With PET-OMat-S (machine-learned potential), we obtain for Nb$_{2}$C in Fd$\bar{3}$m an E$_{form}$ of -0.43 eV atom⁻¹. Experimentally, Nb2C (phase not stated) has a formation enthalpy of -45.4 kcal/mol (298 K). With DFT (LDA), we obtain for Zn$_{5}$S$_{4}$Se in Imm2 an average electron effective mass of 0.14 m₀. Calculations on SnGeSi$_{2}$O$_{8}$ in Cmmm with DFT-PBE yield a unit cell dimension a of 6.218 angstrom, a b-axis lattice constant of 6.370 angstrom, a lattice constant c of 5.796 angstrom, a volumetric mass density of 5.432 g/cm^3, a mean NN distance of 1.845 angstrom and a shortest center-to-vertex distance in the Sn coordination polyhedron of 2.013 angstrom. With GW (G0W0 from PBE), we obtain for Mg3SSeTe in #156 a calculated band gap of 2.66 eV. With DFT-PBEsol, we obtain for Cu$_{2}$MgHfSe$_{4}$ in P$\bar{3}$m1 a mean atomic volume of 23.0 Å^3/atom. Calculations on CrMoO$_{6}$ in P4mm (on the lattice of WMoO6) with DFT-PBE (remark: doubtful) yield a frequency of the lowest Γ-point optical mode (negative values denote imaginary frequencies) of -624.8 cm^-1. Calculations on a 2D slab of CoC$_{2}$N$_{2}$S$_{2}$ (+2% biaxial strain in its plane) with DFT (LDA) yield a mean NN distance of 1.402 angstrom, a thickness t measured between outermost atomic centres of 2.739 angstrom, a shortest center-to-vertex distance in the N coordination polyhedron of 1.177 angstrom and a maximum first-shell bond length around nitrogen of 1.177 angstrom. With MACE-MPA-0 (machine-learned potential), we obtain for FeMn$_{2}$CSn in P4/mmm a frequency of the lowest Γ-point optical mode (negative values denote imaginary frequencies) of 114.4 cm^-1. With SevenNet-l3i5+D3(BJ) (machine-learned potential), we obtain for PI$_{3}$ in P6$_{3}$ a mean atomic volume of 38.0 Å^3/atom. Calculations on rock-salt TiC in Fm$\bar{3}$m with rVV10 yield a density of states within about 0.2 eV of the Fermi energy of 0.152 states/eV per atom, an average Fermi velocity of 5.595 10⁵ m/s, a Voigt–Reuss–Hill shear modulus of 174.3 GPa, a modulus of elasticity (Hill average) of 423.2 GPa, an elastic constant C$_{11}$ of 500.2 GPa and an elastic constant C$_{12}$ of 119.8 GPa. Experimentally, it has a shear modulus of 186 GPa (single crystal, 298 K), a Young's modulus of 470 GPa (fcc), a C11 of 500 GPa (NaCl structure) and a C12 of 113 GPa. Calculations on V2MoRu in Fm-3m (at 4.5 GPa) with WC yield a mean atomic volume of 13.4 Å^3/atom. With DFT-PBEsol, we obtain for Mg$_{4}$SeTe$_{3}$ in P$\bar{4}$m2 (-0.75% biaxial strain in the (100) plane) (remark: without LO-TO splitting) an ω$_{max}$(Γ) of 292 cm^-1. With DFT-PBEsol, we obtain for SnSi$_{5}$Ge$_{6}$ in Cm a mean atomic volume of 22.5 Å^3/atom. With DFT-PBE, we obtain for A15 V3Ge in Pm-3n a density of states within about 0.2 eV of the Fermi energy of 1.471 states/eV per atom. Calculations on Ce2GdO3 in P-3m1 with DFT-PBEsol yield a volumetric mass density of 9.200 g/cm^3, a mean NN distance of 2.420 angstrom, a unit cell dimension a of 3.445 angstrom, a lattice constant c of 8.526 angstrom and a ⟨d$_{NN}$⟩ (Gd site, 6-fold coordination) of 2.394 angstrom. Calculations on ScTaMn4 in P-6m2 (+0.8% biaxial strain in the (0001) plane) with DFT-PBEsol yield a density of states within about 0.4 eV of the Fermi energy of 1.305 states/eV per atom, a total energy per atom referenced to zero strain of 1.684 meV atom⁻¹ and a mean in-plane stress σ$_{∥}$ (positive = tensile) of 2.668 GPa. With DFT-PBE, we obtain for TiZrO$_{4}$ in P$\bar{4}$m2 a mean atomic volume of 10.9 Å^3/atom. Calculations on GaAlP2 in R3m (at 3 GPa) with DFT-PBEsol yield a dilatation ΔV/V of -3.207 %. With PBE+D3(BJ), we obtain for WReS$_{4}$ in P$\bar{3}$m1 a unit cell dimension a of 3.154 angstrom, a lattice constant c of 23.94 angstrom, a volumetric mass density of 8.024 g/cm^3 and a mean NN distance of 2.398 angstrom. With DFT-PBEsol, we obtain for Y$_{2}$InGaO$_{6}$ in P$\bar{6}$m2 a volumetric mass density of 5.787 g/cm^3, a mean NN distance of 2.057 angstrom, a unit cell dimension a of 3.588 angstrom, a lattice constant c of 11.79 angstrom and a ⟨d$_{NN}$⟩ (Y site, 6-fold coordination) of 2.283 angstrom. With SevenNet-0 (machine-learned potential), we obtain for Zn2PBr in P-6m2 a bulk modulus B$_{0}$ of 54 GPa. With DFT-PBE, we obtain for TiMo$_{3}$Fe$_{8}$ in P3m1 (-0.5% uniaxial strain along [0001]) a density of states within about 0.4 eV of the Fermi energy of 1.383 states/eV per atom. With DFT-PBE, we obtain for ZrTe$_{2}$O$_{8}$ in P$\bar{3}$m1 (remark: doubtful: it includes the strain energy of another functional's geometry) an E$_{form}$ of -1.21 eV atom⁻¹. Calculations on TaNbN$_{2}$ in P$\bar{6}$ with DFT-PBE (remark: doubtful) yield a density of states within about 0.4 eV of the Fermi energy of 0.134 states/eV per atom. Calculations on MoRu in P4/mmm with DFT-PBEsol yield a frequency of the lowest Γ-point optical mode (negative values denote imaginary frequencies) of 156.8 cm^-1. Calculations on Ga$_{2}$Al$_{2}$SbAs$_{3}$ in R3m with GFN1-xTB (tight binding) yield a frequency of the lowest Γ-point optical mode (negative values denote imaginary frequencies) of 25.43 cm^-1. With DFT-PBE, we obtain for CoFe in C2/m a density of states within about 0.2 eV of the Fermi energy of 0.873 states/eV per atom, a spin polarization P close to the Fermi level of -65.76 % and a largest local spin magnetic moment μ$_{spin}$ of 2.588 Bohr magnetons. In the lab, Fe0.5Co0.5 (B2, Pm-3m) shows an ordered moment of 3 μB (for Fe, ordered alloy, approximate value, polarised neutron diffraction). With SevenNet-l3i5 (machine-learned potential), we obtain for SnGeN$_{2}$ in Ima2 (+0.5% biaxial strain in the (001) plane) a total energy per atom referenced to zero strain of 0.430 meV atom⁻¹ and a mean in-plane stress σ$_{∥}$ (positive = tensile) of 0.920 GPa. With DFT-PBEsol, we obtain for a 2D slab of YSb$_{3}$Te$_{6}$ a mean NN distance of 2.966 angstrom, a thickness t measured between outermost atomic centres of 7.371 angstrom, a unit cell dimension a of 4.239 angstrom, a b-axis lattice constant of 7.402 angstrom and a ⟨d$_{NN}$⟩ (Y site, 6-fold coordination) of 3.057 angstrom. Calculations on Ba2NbPbO6 in P4/mmm with vdW-DF-C09 yield a mean atomic volume of 15.4 Å^3/atom. With DFT (r2SCAN), we obtain for TlI-type AgCl a unit cell dimension a of 3.728 angstrom, a b-axis lattice constant of 11.11 angstrom, a lattice constant c of 3.937 angstrom, a volumetric mass density of 5.841 g/cm^3, a mean NN distance of 2.732 angstrom and a minimum distance from Ag to any other atom of 2.732 angstrom. Measurements on AgCl (Fm-3m) find a density of 5.56 g/cm³ (single crystal, 293 K). Calculations on wurtzite BeO in P6$_{3}$mc (-0.5% biaxial strain in the (0001) plane) with DFT (r2SCAN) yield a mean atomic volume of 6.9 Å^3/atom. Experimentally, unstrained BeO (P63mc) has a volume of 6.90 Å³/atom (diffraction).